Calculated properties

formula; symmetry; system; method; remark; result; lab value
MgInGaTe2S2; #1; -; r²SCAN; -; theoretical band gap 1.89 eV; -
Co2GaGe; #225; +4.5% biaxial strain in the (001) plane; LDA; -; "DOS within ~0.2 eV of EF 0.786 states/eV per atom; ⟨vF⟩ 2.816 10⁵ m/s; spin polarization around the Fermi energy -24.41 %; largest local magnetic moment (spin contribution) 0.332 μB; E_strain 34.42 meV atom⁻¹; mean biaxial stress (tension positive) 9.028 GPa"; -
RbKPb2S3; #8; -; LDA; -; bulk modulus 15 GPa; -
MnS2; #164; -; r2SCAN+rVV10; -; net magnetic moment μ 1.00 μ_B/atom; -
chalcopyrite ZnSiSb2; -; +1% biaxial strain in the (100) plane; optB88-vdW; -; "E_strain 1.332 meV atom⁻¹; mean biaxial stress (tension positive) 0.763 GPa"; -
MoCo5RhGa; #47; -; r²SCAN; doubtful; "DOS within ~0.4 eV of EF 0.940 states/eV per atom; spin polarization around the Fermi energy -45.99 %; maximum zone-centre phonon frequency ω_max of the modelled cell 261.9 cm⁻¹; largest local magnetic moment (spin contribution) 1.454 μB"; -
Mn2InP2; #65; -; PET-OMat-S (machine-learned potential); not the ground state; V/N 17.8 Å3/atom; -
Sc2GaAlN4; #82; -; GGA-PBEsol; -; "lowest zone-center optical phonon frequency (negative if imaginary) 220.9 cm⁻¹; average electronic part of the relative permittivity 6.233; average κL at 300 K 33.24 W/mK; lattice thermal conductivity perpendicular to the c axis at 300 K 32.47 W/mK; c-axis lattice thermal conductivity at 300 K 34.79 W/mK; directionally averaged lattice thermal conductivity at 300 K without isotope scattering 33.69 W/mK"; -
In6PBi4Sb; #156; -; WC; -; formation enthalpy 0.04 eV atom⁻¹; -
CdHgZnTe3; Pmm2; -; PET-OMat-S (machine-learned potential); without LO-TO splitting; highest optical phonon frequency at Γ 169 cm⁻¹; -
Be2Zn2STe3; Pmm2; -; HISS; -; lowest zone-center optical phonon frequency (negative if imaginary) 54.37 cm⁻¹; -
ordered In0.8Al0.2Sb; #44; -; PET-OMAD-S (machine-learned potential); -; θD from the mean sound velocity 201.7 K; -
Hf2Ge; #140; +1% uniaxial strain along [110], other dimensions held; r2SCAN+SOC; -; theoretical band gap 0.00 eV; unstrained Hf2Ge (I4/mcm): band gap 0 eV (metallic, no gap)
ordered In0.5Al0.5P; #59; -; r²SCAN; -; formation enthalpy -0.21 eV atom⁻¹; -
Pt3Cu; #194; -; GGA-PBEsol; -; "phonon-induced electrical resistivity parallel to the basal plane at 300 K 12.07 μΩ·cm; phonon-induced electrical resistivity in the c direction at 300 K 11.41 μΩ·cm; electron-phonon coupling parameter 0.384; electronic mean free path ℓ at 300 K 6.361 nm"; -
WTlOBr4; #12; +1.6% biaxial strain in the (100) plane; r²SCAN; -; DOS within ~0.2 eV of EF 0.871 states/eV per atom; -
Ag2AlBS4; I-4; -; GGA-PBEsol; -; "directional harmonic mean hole mass ⟨1/mh*⟩⁻¹ 0.837 m_e; arithmetic mean of the Voigt and Reuss shear moduli 23.91 GPa; VRH-averaged elastic modulus E 65.78 GPa; second-order elastic constant C11 115.5 GPa; second-order elastic constant C12 76.46 GPa"; -
antiperovskite Mg3NBi; -; -; PET-OMat-S+D3(BJ) (machine-learned potential); without LO-TO splitting; highest optical phonon frequency at Γ 439 cm⁻¹; -
CsO4I; #141; -; LDA; -; V/N 19.2 Å3/atom; CsO4I (Pnma): volume 21.20 Å³/atom (diffraction)
Cl; #64; at 4 GPa; rVV10; -; V/N 21.6 Å3/atom; Cl (Cmce) at ambient pressure: volume 28.86 Å³/atom (113 K, diffraction)
Ga2AlPSb2; #156; -; SCAN; -; directional harmonic mean hole mass ⟨1/mh*⟩⁻¹ 0.109 m_e; -
YCoAl5; #123; -; HSE06; -; "DOS within ~0.2 eV of EF 0.221 states/eV per atom; arithmetic mean of the Voigt and Reuss shear moduli 79.04 GPa; VRH-averaged elastic modulus E 187.7 GPa; second-order elastic constant C11 217.5 GPa; second-order elastic constant C12 40.40 GPa; second-order elastic constant C13 41.55 GPa"; -
scheelite-type BaMoO4; I41/a; -; GGA-PBEsol; without LO-TO splitting; highest optical phonon frequency at Γ 886 cm⁻¹; highest zone-centre phonon 892 cm⁻¹ (spontaneous Raman)
HgCdC4N4S4; #82; +1.5% uniaxial strain along [100]; TASK; -; theoretical band gap 3.24 eV; unstrained HgCdC4N4S4 (I-4): band gap 3.27 eV